As measured, ReCoB (Pnma) has a = 5.648, b = 3.221, c = 6.554 Å (diffraction, on the paper's own axes). DFT (r2SCAN) gives ReCoB [Pnma] (remark: the lattice has imaginary phonons at 295 K in one or more functionals) a lattice constant a of 5.5994 Å, a lattice parameter b of 3.2407 Å and a lattice parameter c of 6.4661 Å.

DFT (r2SCAN) gives GaN:Zn,W (12.5 and 4.17 cat%, respectively), layered hexagonal structure with the layers fixed flat (stress-free, Ga40Zn6W2N48 SQS supercell, one configuration) (remark: not checked against measurements) an a of 3.318 Å and a lattice constant c of 4.766 Å.

DFT (PBEsol) predicts that La/W co-substituted rutile TiO2 (2 La and 1 W per 16 f.u., each replacing one Ti) (most stable configuration found, cell and ions fully relaxed, P1 symmetry, ideal rutile axes (a ≤ b)) (remark: not checked against measurements; the rutile cell is partly reconstructed; the rutile cell can't hold a distortion that may lower it) has a lattice constant a of 4.761 Å, a lattice parameter b of 4.763 Å, a lattice parameter c of 3.105 Å, a V_cell/Z of 34.95 Å^3 and a max. cell-angle deviation from 90° of 5.2 deg.

DFT (r2SCAN) gives zinc blende ZnS with Mg on 41.7% of the cation sites (stress-free, one quasi-random Zn28Mg20S48 cell) (remark: not checked against measurements) an a of 5.504 Å.

r2SCAN+rVV10 gives In/Sb co-substituted rutile TiO2 (1 In and 1 Sb per 16 f.u., each replacing one Ti) (most stable configuration found, cell and ions fully relaxed, P1 symmetry, ideal rutile axes (a ≤ b)) (remark: not checked against measurements; the rutile cell can't hold a distortion that may lower it) a lattice constant a of 4.611 Å, a lattice parameter b of 4.612 Å, a lattice parameter c of 2.985 Å and a V_cell/Z of 31.74 Å^3.

DFT (r2SCAN) gives rock salt GaN with Dy on 4.17% of the cation sites (stress-free, one quasi-random Ga46Dy2N48 cell) (remark: not checked against measurements) an a of 4.257 Å.

r2SCAN+rVV10 predicts that wurtzite Zn0.67Mg0.33O with Si on 2.08% of the cation sites and compensating vacancies on 2.08% of the cation sites (stress-free, one quasi-random Zn30Mg16SiO48 cell) (remark: not checked against measurements) has an a of 3.237 Å and a lattice constant c of 5.145 Å.

DFT (r2SCAN) predicts that layered hexagonal (held flat) GaN with Mg on 16.7% of the cation sites and Ge on 16.7% of the cation sites (stress-free, one quasi-random Ga32Mg8Ge8N48 cell) (remark: not checked against measurements) has an a of 3.344 Å and a lattice constant c of 4.604 Å.